{"compound": "bismuth orthosilicate (Bi4Si3O12)", "space_group": "I-43d", "system": "Cu_Bi, 1 out of 8", "method": "HSE06", "calculated largest energy gap near the Fermi level [eV]": 4.180, "calculated energy gap between occupied and unoccupied states [eV]": 1.061, "total spin moment per cell [Bohr magnetons]": 2, "largest on-site spin moment [Bohr magnetons]": 0.979, "experiment": "undoped Bi4Si3O12 (I-43d): optical gap = 4.35 eV (single crystal, transmission cut-off wavelength)"}
{"compound": "Ca3ZnTa4N4O8", "space_group": "P-42m", "method": "PBEsol", "hole effective mass (harmonic mean over directions) [m0]": 0.405}
{"compound": "Hf3Zr2CN4", "space_group": "I4mm", "system": "(110) surface, 6.8 Å film", "method": "HSE06", "calculated energy gap [eV]": 0.00}
{"compound": "beryllium zinc sulfide (BeZn3S4)", "space_group": "I-42m", "system": "(100) surface plane, slab thickness = 10.5 Å", "method": "PBEsol", "CBM depth below vacuum [eV]": 5.01}
{"compound": "C3NH5Br", "system": "I_Br in a sheet, x_I = 16.7%", "method": "HSE06", "remark": "doubtful: the cell isn't fully relaxed", "calculated largest energy gap near the Fermi level [eV]": 4.546, "calculated energy gap between occupied and unoccupied states [eV]": 4.546}
{"compound": "Ni2SeS3", "system": "V_Ni^0 (next to 6 S) in a sheet, 36 atoms per supercell, pure elements as reference", "method": "HSE06", "formation enthalpy [eV]": 2.96}
{"compound": "Sn2S3Te", "space_group": "P1", "system": "V_Te^0 (site 2 of 2), 24 atoms per supercell, pure elements as reference", "method": "vdW-DF2", "remark": "doubtful: it includes the strain energy of another functional's geometry", "formation enthalpy [eV]": -0.68}
{"compound": "In2Al2P3As", "space_group": "P3m1", "system": "neutral In vacancy (site 2 of 2), 32-atom cell", "method": "LDA", "remark": "doubtful", "total spin moment per cell [Bohr magnetons]": 0.941}